DFT results

Q: What does r2SCAN+rVV10 give for dibismuth triselenide (space group C2/m)?
A: The gap slope with pressure is -90.5 meV/GPa, the calculated gap slope with log volume is 2.07 eV, the calculated least direct gap slope with log volume is 1.86 eV and the hydrostatic bulk modulus is 22.9 GPa.
When Bi2Se3 (rhombohedral tetradymite, R-3m) is measured, the bulk modulus is 53 GPa (300 K, high-pressure powder XRD).

Task: estimate the r2SCAN+rVV10 result for EuBrCl (space group Pnma).
Answer: gap slope with pressure -71.2 meV/GPa, calculated gap slope with log volume 3.07 eV, calculated least direct gap slope with log volume 3.03 eV, log moment slope with log volume 0.00 and hydrostatic bulk modulus 43.1 GPa

Q: What does r2SCAN+U give for Sr₃CoRhO₆ (space group C2/c)?
A: The gap slope with pressure is 3.8 meV/GPa, the calculated gap slope with log volume is -0.44 eV, the calculated least direct gap slope with log volume is -0.44 eV, the log moment slope with log volume is -0.01 and the hydrostatic bulk modulus is 116 GPa.

Task: estimate the r2SCAN+rVV10 result for K₂SiAs₂ (space group Ibam).
Answer: gap slope with pressure 10.6 meV/GPa, calculated gap slope with log volume -0.27 eV, calculated least direct gap slope with log volume 0.25 eV and hydrostatic bulk modulus 25.2 GPa

Q: What does r2SCAN+U give for Zr₁₁VO₂₄ (space group Pmm2)?
A: The gap slope with pressure is -6.1 meV/GPa, the calculated gap slope with log volume is 1.13 eV and the hydrostatic bulk modulus is 185 GPa.

Task: estimate the r2SCAN+rVV10 result for Cs₂SiTe₂S (space group C2/m).
Answer: gap slope with pressure -32.2 meV/GPa, calculated gap slope with log volume 0.37 eV, calculated least direct gap slope with log volume 0.37 eV and hydrostatic bulk modulus 11.4 GPa

Task: estimate the DFT-r2SCAN result for SrGeTeO₆ (space group P3̄1c).
Answer: gap slope with pressure 52.4 meV/GPa, calculated gap slope with log volume -5.37 eV, calculated least direct gap slope with log volume -5.57 eV and hydrostatic bulk modulus 102 GPa

Task: estimate the r2SCAN+U result for Ruddlesden-Popper K₃Mn₂F₇.
Answer: gap slope with pressure 8.3 meV/GPa, calculated gap slope with log volume -0.46 eV, calculated least direct gap slope with log volume -0.47 eV, log moment slope with log volume 0.06 and hydrostatic bulk modulus 55.0 GPa

Q: What does r2SCAN+rVV10 give for C₆H₁₂Li₂O₁₂S₂ (space group P1̄)?
A: The gap slope with pressure is -3.5 meV/GPa, the calculated gap slope with log volume is 0.10 eV, the calculated least direct gap slope with log volume is -0.13 eV and the hydrostatic bulk modulus is 26.8 GPa.

Q: What does DFT-r2SCAN give for hexagonal neodymium trihydroxide (remark: 4f levels left out)?
A: The gap slope with pressure is 42.9 meV/GPa, the calculated gap slope with log volume is -3.04 eV, the calculated least direct gap slope with log volume is -3.04 eV and the hydrostatic bulk modulus is 70.8 GPa.

Task: estimate the DFT-r2SCAN result for Sr₃SbBO₃ (space group P6₃/mmc).
Answer: gap slope with pressure 27.8 meV/GPa, calculated gap slope with log volume -1.56 eV, calculated least direct gap slope with log volume -0.80 eV and hydrostatic bulk modulus 56.1 GPa

Task: estimate the DFT-r2SCAN result for CsRbTeF6 (space group P3).
Answer: gap slope with pressure -15.6 meV/GPa, calculated gap slope with log volume 0.40 eV, calculated least direct gap slope with log volume 0.46 eV and hydrostatic bulk modulus 25.5 GPa

Task: estimate the DFT-r2SCAN result for BaCoN₃ (space group C2/m).
Answer: gap slope with pressure -35.0 meV/GPa, calculated gap slope with log volume 1.43 eV, calculated least direct gap slope with log volume 1.40 eV, log moment slope with log volume 1.17 and hydrostatic bulk modulus 40.9 GPa

Task: estimate the DFT-r2SCAN result for La₂ThS₅ (space group Pnma).
Answer: gap slope with pressure -23.5 meV/GPa, calculated gap slope with log volume 1.65 eV, calculated least direct gap slope with log volume 1.65 eV and hydrostatic bulk modulus 70.3 GPa

Task: estimate the r2SCAN+rVV10 result for TlHg6Se4Br5 (space group I4/m).
Answer: gap slope with pressure -22.2 meV/GPa, calculated gap slope with log volume 0.57 eV, calculated least direct gap slope with log volume -0.50 eV and hydrostatic bulk modulus 25.5 GPa

Q: What does DFT-r2SCAN give for SrAgCrSe₃ (space group P2₁/m)?
A: The gap slope with pressure is 35.8 meV/GPa, the calculated gap slope with log volume is -1.89 eV, the calculated least direct gap slope with log volume is -1.14 eV, the log moment slope with log volume is 0.35 and the hydrostatic bulk modulus is 52.8 GPa.